Calculated properties

Compound  Symmetry  Case  Functional  Average volume per atom [Å^3/atom]  experiment
CuAu-ordered InGaSb2  P-4m2  -  DFT (LDA)  30.4  -
ScGe2SbTe5  P3m1, #156  +1.6% [1-100] uniaxial strain  rev-vdW-DF2  29.4  -
rock-salt PbSe  -  -  MACE-MPA-0 (machine-learned potential)  30.2  volume 28.45 Å³/atom (120 K, diffraction)
Sc4InN5  Immm  +1.2% uniaxial strain along [001]  DFT (LDA)  11.3  -
In2GaAlN4  Cm  +2.4% biaxial strain in the (001) plane  DFT-PBEsol  13.4  -
MnFeNi6  P4/mmm, #123  +0.5% equibiaxial strain in (001)  PET-OMat-S (machine-learned potential)  11.2  -
GeSiO4  P2_1/c, #14  +0.75% [001] uniaxial strain  DFT-r2SCAN  8.6  -
Sr2AuN  Cmcm, #63  -  PET-MAD-S 1.6 (machine-learned potential)  23.5  volume 23.61 Å³/atom (diffraction)